Calculated properties

In experiments on PtSn4 (orthorhombic PtSn4, Ccce), the work function is 4.7 eV (film, (010) face, photoemission secondary electron cut-off). According to WC, the (001) surface plane of PtSn4 (Ccce) (12.7 Å thick layer) has an E_vac − E_F of 4.32 eV. At the GGA-PBEsol level, the (001) surface plane of Hf2ZrC3 (Immm) (19.6 Å thick layer) shows an E_vac − E_F of 3.63 eV. Measurements on PbS (Fm-3m) find a work function of 4.8 eV. According to GGA-PBEsol, the (110) surface plane of galena (PbS) (Fm-3m) (10.6 Å thick layer) has an E_vac − E_F of 4.16 eV. At the GGA-PBE level, the (010) surface plane of orthorhombic NiGe (Pnma) (3.5 Å thick layer) shows an E_vac − E_F of 4.84 eV.